Simulation summary

Compound	Space group	measured	Theory	Result
YAl2	Fd-3m	formation enthalpy -160 kJ/mol (give or take 0.026, at 298 K, by high-temperature Calvet calorimetry)	GGA-PBEsol	ΔEf -0.6 eV atom⁻¹
Magnéli phase O9V5	-	a = 5.467, b = 7.007 Å (X-ray diffraction, on the paper's own axes)	r2SCAN+rVV10	lattice parameter a 5.468 Å; b lattice parameter 6.965 Å; unit-cell edge length c 8.346 Å; unit-cell parameter α 69.40 °; angle between the a and c axes 74.99 °; lattice angle γ 70.65 °
wurtzite-derived N3PZn2	-	a = 9.378, b = 5.477, c = 4.924 Å (powder X-ray diffraction, on the paper's own axes)	optB86b-vdW	lattice parameter a 9.346 Å; b lattice parameter 5.464 Å; unit-cell edge length c 4.965 Å
Ni3Sn4	C2/m, no. 12	volume 17.86 Å³/atom (diffraction)	r2SCAN0	volume per atom 17 Å^3/atom
K2ZnSn2Se6	P4/ncc	a = 8.151, c = 19.57 Å (293 K, diffraction)	BEEF-vdW	lattice parameter a 8.482 Å; unit-cell edge length c 20.017 Å
AlVTe2O8	P21/c	-	r²SCAN	ΔEf -2.0 eV atom⁻¹
tetragonal TlSe	I4/mcm	Debye temperature 180 K (tetragonal)	HSE	Debye temperature 129 K
hexagonal InO3Y	P63cm, no. 185	static permittivity 10 (295 K, impedance spectroscopy)	HSEsol	low-frequency dielectric constant 12
LiN3	C2/m, no. 12	bulk modulus 19.1 GPa (equation of state)	PBE+D3, Reuss's bound, as under hydrostatic pressure	bulk modulus B0 34 GPa
Ga2GeNa2S6	Fdd2, no. 43	a = 12.405, b = 22.73, c = 7.274 Å (single crystal, 293 K, single-crystal X-ray diffraction, on the paper's own axes)	RPBE	lattice parameter a 12.751 Å; b lattice parameter 23.458 Å; unit-cell edge length c 7.677 Å
Al2NiY	Cmcm, no. 63	-	rev-vdW-DF2	lattice parameter a 4.035 Å; b lattice parameter 10.230 Å; unit-cell edge length c 6.845 Å
CdO	Fm-3m, no. 225	a = 4.69 Å	vdW-DF2	lattice parameter a 4.867 Å